DFT results

1. Mg₂Mn₃S₂Te₃ [R3m, rhombohedral]: HSE maximum site-projected spin moment 4.564 μB
2. SnWSe4 [C2/m]: r²SCAN (remark: doubtful: it includes the strain energy of another functional's geometry) formation energy from the elements -0.32 eV per atom
3. Ga2Al2P3Sb [R3m]: GFN1-xTB (tight binding) lowest zone-centre optic mode frequency (negative when imaginary) 27.61 cm^-1
4. PtTi₇ [Fm3̄m, cubic]: HSE (remark: doubtful: it includes the strain energy of another functional's geometry) formation energy from the elements -0.13 eV per atom
5. CaAg₂ [Imma, orthorhombic], +1% biaxial strain in the (001) plane: r²SCAN V/N 23.3 Å³/atom; vs experimental value: unstrained CaAg2 (Imma): volume = 23.05 Å³/atom (diffraction)
6. AgCu₃ [C2/m, monoclinic], +2.4% biaxial strain in the (001) plane: SCAN DOS near E_F (about ±0.2 eV) 0.297 states/eV per atom, mean carrier speed at the Fermi energy 10.32 10⁵ m/s
7. PdGeS [Pca21], +0.75% biaxial strain in the (010) plane: r²SCAN V/N 17.5 Å³/atom
8. C₆H₄S₄ [P2₁/c, monoclinic]: rVV10 V/N 13.6 Å³/atom; vs experimental value: volume = 13.96 Å³/atom (150 K, diffraction)
9. CdZnTiSe₄ [I4̄, tetragonal]: HSE computed direct band gap 2.491 eV
10. InB₃N₄ [Amm2, orthorhombic]: GGA-PBEsol (remark: doubtful: two programs disagree under PBEsol) electron effective mass 0.38 mₑ
11. MgCo₂AsP [Fmm2, orthorhombic], Fmm2 order: LDA DOS near E_F (about ±0.4 eV) 0.667 states/eV per atom, maximum site-projected spin moment 0.000 μB
12. PbSiCSn [Pmm2]: PET-OMat-S (machine-learned potential) V/N 22.4 Å³/atom